We ran PBEsol0 on CaFCl [No. 129] (-0.75% (001) biaxial strain) and found that its calculated lowest direct band-gap energy E_dir is 7.792 eV. When ordered Sn₀.₅Si₀.₅O₂ [No. 3] (uniaxial strain ε = +0.75% along [010]) is calculated with PBEsol, the maximum distance from Sn to its first-shell neighbors is 1.951 Å and the mean transverse strain ε_trans is -0.101 %. When ordered CuIn₀.₂₅Ga₀.₇₅O₂ [No. 12] is calculated with revPBE (remark: doubtful), the mh* (harmonic average over directions) is 3.200 m_0. We ran GFN1-xTB (tight binding) on 6H-SiC (+1.5% (0001) biaxial strain) and found that its me* is 0.61 m_0. Experiment gives unstrained SiC (6H, P63mc) an electron mass of 0.69 m_e. When ordered AlP₀.₅As₀.₂₅Sb₀.₂₅ [No. 25] is calculated with GFN1-xTB (tight binding) (remark: without LO-TO splitting), the highest Γ-point phonon frequency is 409 cm-1. We ran LDA on zinc-blende AlAs [F-43m] (remark: without LO-TO splitting) and found that its highest Γ-point phonon frequency is 360 cm-1. When it is measured, the highest zone-centre phonon is 363 cm⁻¹ (zinc blende, Raman). We ran LDA on the Pt-Ni-Zn compound Pt₂NiZn [No. 12] (remark: without LO-TO splitting) and found that its highest Γ-point phonon frequency is 263 cm-1. We ran PET-OMat-S (machine-learned potential) on Hf₄Co₇Ge₆ (hafnium cobalt germanide) [No. 229] and found that its enthalpy of formation is -0.58 eV per atom. We ran HSE06@PBE on a sheet of ordered Cd₀.₅Zn₀.₅F₂ (+3.6% uniaxial strain along the shortest lattice vector) and found that its VBM depth below vacuum is 10.56 eV. We ran r²SCAN on Mg3Cd3Zn2S8 [C2/m] (remark: doubtful) and found that its me* is 0.29 m_0. When NaZnAs [P4/nmm] (+2.25% biaxial strain in the (001) plane, other dimensions held) is calculated with r²SCAN, the strain energy Es is 6.552 meV/atom and the average in-plane stress (tensile positive) is 2.377 GPa. We ran PET-MAD-S 1.6 (machine-learned potential) on MnNi₂Ge₂ (manganese nickel germanide) [No. 63] (-1% (100) biaxial strain) (remark: doubtful) and found that its strain energy Es is 1.265 meV/atom and its average in-plane stress (tensile positive) is -1.316 GPa.